Computed values

With HISS, we obtain for rhombohedral AuAgBr6 (space group R-3) a mean electron mass of 0.78 m_e.
Calculations on rhombohedral Hg2Zn4S5Se (space group R3m) ((0001) plane strained biaxially by +1%) with CAM-B3LYP yield a calculated band gap of 4.1 eV.
Calculations on monoclinic LuScSi2O7 (space group C2) with PBEsol yield a volume of 12 Å³/atom.
With BLYP, we obtain for orthorhombic Pb2SnS3 (space group Immm) ((010) plane strained biaxially by +1.5%) a volume of 29 Å³/atom.
In experiments on unstrained PtS (P42/mmc), the optical gap is 0.8 eV (298 K). With revM11, we obtain for tetragonal platinous sulfide (PtS) (space group P4_2/mmc) ([001]–[100] shear strain: +1.5%) a calculated smallest direct gap of 7.083 eV.
Calculations on monoclinic SnPbSi2CGe3 (space group Cm) with PET-OMAD-S (machine-learned potential) yield a bulk modulus of 70 GPa.
With PBEsol, we obtain for triclinic Nb2MoO8 (space group P1) ((001) plane strained biaxially by +2.4%) a static permittivity of 20.
With PET-OMat-S (machine-learned potential), we obtain for cubic Co2ZnSn (space group Fm-3m) ((110) plane strained biaxially by +2.4%) a lowest optical phonon at the zone centre (negative if imaginary) of 144.9 cm⁻¹.
With MS2, we obtain for K2GaH5 (space group P4/mmm) a calculated smallest direct gap of 2.054 eV.
Calculations on tetragonal Ru2IrNi2Al5 (space group P4mm) (uniaxial strain ε = +3% along [100]) with LDA yield a calculated band gap of 0.0 eV.
When unstrained Sr3Ti2O7 (I4/mmm) is measured, the volume is 12.92 Å³/atom (diffraction). With r2SCAN+D3(BJ)-ATM, we obtain for Ruddlesden–Popper Sr3Ti2O7 ((001) plane strained biaxially by -0.8%) a volume of 13 Å³/atom.
Calculations on monoclinic AgCu3O2 (space group P2) with HSE12 yield a calculated smallest direct gap of 2.145 eV.
With HSE06, we obtain for KAlTe2 (space group C2) a calculated band gap of 3.0 eV.
With PBEsol, we obtain for Zn2SnGeAs4 (space group I-4) an elastic constant C44 of 46.27 GPa, a Poisson's ratio (Hill average) of 0.267, a longitudinal speed of sound in a polycrystal of 4.518 km/s, a transverse speed of sound in a polycrystal of 2.546 km/s and an elastic Debye temperature of 293.7 K.
Calculations on tetragonal CsRb3Te2 (space group P-4m2) with SevenNet-l3i5+D3(BJ) (machine-learned potential) yield a volume of 52 Å³/atom.
Calculations on rhombohedral SrAgIn2 (space group R3m) with PET-OMAD-S (machine-learned potential) yield an elastic constant C44 of 19.62 GPa, a Poisson's ratio (Hill average) of 0.277, a longitudinal speed of sound in a polycrystal of 3.231 km/s, a transverse speed of sound in a polycrystal of 1.795 km/s and an elastic Debye temperature of 197.0 K.
Calculations on monoclinic Na2LaBiS4 (space group P2/m) with optB88-vdW yield an energy of formation of -1.5 eV/atom.
Calculations on zincblende beryllium monosulfide (space group F-43m) with TASK yield a calculated smallest direct gap of 7.069 eV.
Calculations on Y4SiGeS2 (space group I-4m2) with r2SCAN yield a volume of 23 Å³/atom.
With MACE-MPA-0 (machine-learned potential), we obtain for Co4Si (space group I4/m) (-1.5% uniaxial strain along [001], other dimensions held) an energy relative to the unstrained cell of 2.372 meV/atom and a uniaxial stress, positive in tension of -4.859 GPa.
With HISS, we obtain for antiperovskite Sc3InN (space group Pm-3m) (-2.4% uniaxial strain along [110]) a lowest optical phonon at the zone centre (negative if imaginary) of 158.4 cm⁻¹.
With PET-MAD-S 1.6 (machine-learned potential), we obtain for cubic Rb2NaMgF6 (space group Fm-3m) a shear modulus (Hill average) of 17.82 GPa, a Young's modulus (Hill average) of 46.81 GPa, an elastic constant C11 of 72.78 GPa, an elastic constant C12 of 26.41 GPa, an elastic constant C44 of 14.93 GPa and a Poisson's ratio (Hill average) of 0.314.
Calculations on tetragonal CsSrH2F (space group P4/mmm) ((001) plane strained biaxially by +2%) with r2SCAN yield an energy relative to the unstrained cell of 2.718 meV/atom and a mean in-plane stress, positive in tension of 0.929 GPa.
With LDA, we obtain for MgHfF6 (space group R-3) a mean electron mass of 0.61 m_e.